Calculated properties

Compound  Space group  Case  experiment  Functional  Remark  Result
MgSc₂In intermetallic  Fm-3m  -  -  r²SCAN  -  volume 22.4 Å³/atom
ZnAsInS4  Imma  -  -  PET-MAD-S 1.6+D3(BJ) (machine-learned potential)  -  lowest zone-centre optic mode frequency (negative when imaginary) -39.41 cm-1
MgYPt₂ intermetallic  Fm-3m  -  -  PBEsol  without LO-TO splitting  highest Γ-point phonon frequency 245 cm-1
CaPdN (calcium palladium nitride)  P4/mmm  -  -  HSE06  doubtful: it includes the strain energy of another functional's geometry  formation energy from the elements -0.48 eV atom⁻¹
TaMoAu intermetallic  Cmmm  -  -  vdW-DF-cx  -  average DOS within approximately ±0.4 eV of the Fermi level 0.670 states/eV per atom
ordered SnS₀.₇₅Se₀.₂₅  P4/mmm  in the Pb₄S₃Se lattice  SnS0.75Se0.25 (alloy, orthorhombic, Pnma): smallest direct gap 1.2 eV (film, UV-Vis transmission)  HSE06  -  computed energy band gap 0.00 eV
TiAuAl2  P4/mmm  -  -  PBEsol  -  formation energy from the elements -0.55 eV atom⁻¹
rutile SnO2  P42/mnm  +3.6% uniaxial strain along [001]  unstrained SnO2 (P42/mnm): volume 11.91 Å³/atom (diffraction)  PET-OMAD-S (machine-learned potential)  -  volume 12.3 Å³/atom